crystal, symmetry, case, method, result, experimental value
Mn3PtAu2Sb3, P3m1, -, PET-OMat-S (machine-learned potential), minimum optical phonon frequency ω_min at the Γ point (imaginary modes negative) 24.84 1/cm, -
LaSi2NbO8, I-4m2, -, MACE-MPA-0+D3(BJ) (machine-learned potential), minimum optical phonon frequency ω_min at the Γ point (imaginary modes negative) 87.39 1/cm, -
TiNbGe2Si2, F222, -, PET-OMAD-S (machine-learned potential), minimum optical phonon frequency ω_min at the Γ point (imaginary modes negative) 136.6 1/cm, -
In2GaAs3, Imm2, +6.75% shear strain between [001] and [100], PET-OMat-S (machine-learned potential), minimum optical phonon frequency ω_min at the Γ point (imaginary modes negative) 52.47 1/cm, -
TiSe2, -, sheet, WC, minimum optical phonon frequency ω_min at the Γ point (imaginary modes negative) 120.0 1/cm, -
CoNiCu, Cm, -, MACE-MPA-0 (machine-learned potential), minimum optical phonon frequency ω_min at the Γ point (imaginary modes negative) 119.9 1/cm, -
1T-stannic selenide, -, +4.5% shear strain between [1-100] and [11-20], PBE+D3, minimum optical phonon frequency ω_min at the Γ point (imaginary modes negative) 117.5 1/cm, -
TaVO5, I4mm, on the lattice of TaNbO5, PBEsol, minimum optical phonon frequency ω_min at the Γ point (imaginary modes negative) -660.4 1/cm, -
ordered Ge0.9Si0.1, I-4m2, +1.5% shear strain between [100] and [001], GFN1-xTB (tight binding), minimum optical phonon frequency ω_min at the Γ point (imaginary modes negative) 49.95 1/cm, -
Ti6CN5, P2/m, -, PET-MAD-S 1.6 (machine-learned potential), minimum optical phonon frequency ω_min at the Γ point (imaginary modes negative) 179.5 1/cm, -
YScO3 (yttrium orthoscandate), P3m1, -, PBE+D3(BJ), minimum optical phonon frequency ω_min at the Γ point (imaginary modes negative) 155.4 1/cm; direction-averaged optical dielectric constant 4.774; long-wavelength refractive index n∞ averaged over polarisation directions 2.185; birefringence (ne − no) -0.069, -
w-boron nitride, P6_3mc, +2.4% biaxial strain in the (0001) plane, PBE+D4, minimum optical phonon frequency ω_min at the Γ point (imaginary modes negative) 469.5 1/cm, -
ordered Mg0.5Zn0.5O, P4/mmm, -0.8% uniaxial strain along [110], PBE, minimum optical phonon frequency ω_min at the Γ point (imaginary modes negative) 176.7 1/cm; direction-averaged optical dielectric constant 4.298, -
KF, Fm-3m, "+1.5% uniaxial strain along [111], other dimensions held", PBEsol, minimum optical phonon frequency ω_min at the Γ point (imaginary modes negative) 175.4 1/cm; direction-averaged optical dielectric constant 2.009; long-wavelength refractive index n∞ averaged over polarisation directions 1.417; birefringence (ne − no) 0.000, "unstrained KF (Fm-3m): electronic permittivity 1.85, refractive index 1.352 (single crystal, at 589 nm, 298 K)"
ordered In0.5Al0.5Sb, P3m1, -1% uniaxial strain along [11-20], LDA, minimum optical phonon frequency ω_min at the Γ point (imaginary modes negative) 36.77 1/cm, -
ZnSe, P6422, -, PET-MAD-S 1.6 (machine-learned potential), minimum optical phonon frequency ω_min at the Γ point (imaginary modes negative) 56.12 1/cm, -
K4ZnBiAs, R3m, -1% biaxial strain in the (10-10) plane, PET-OMAD-S (machine-learned potential), minimum optical phonon frequency ω_min at the Γ point (imaginary modes negative) 18.40 1/cm, -
Cs2YAgF6, Fm-3m, "+4.5% biaxial strain in the (110) plane, other dimensions held", PBE, minimum optical phonon frequency ω_min at the Γ point (imaginary modes negative) 14.50 1/cm; direction-averaged optical dielectric constant 2.341; long-wavelength refractive index n∞ averaged over polarisation directions 1.530, -
FeNi, P4/mmm, on the lattice of FePt, EAM (force field), minimum optical phonon frequency ω_min at the Γ point (imaginary modes negative) 142.0 1/cm, -
ordered MgS0.6Se0.4, R3m, -, PET-OMat-S (machine-learned potential), minimum optical phonon frequency ω_min at the Γ point (imaginary modes negative) 39.59 1/cm, -
hcp elemental tantalum, -, -, PBEsol, minimum optical phonon frequency ω_min at the Γ point (imaginary modes negative) -66.31 1/cm, -
LaAl4, I4/mmm, -, RPBE, minimum optical phonon frequency ω_min at the Γ point (imaginary modes negative) 105.1 1/cm, -
CuPt-ordered In0.5Ga0.5Sb, -, +1.5% biaxial strain in the (0001) plane, PET-OMat-S (machine-learned potential), minimum optical phonon frequency ω_min at the Γ point (imaginary modes negative) 30.57 1/cm, -
TiMo3N4, P2/m, -, PET-MAD-S 1.6 (machine-learned potential), minimum optical phonon frequency ω_min at the Γ point (imaginary modes negative) -216.4 1/cm, -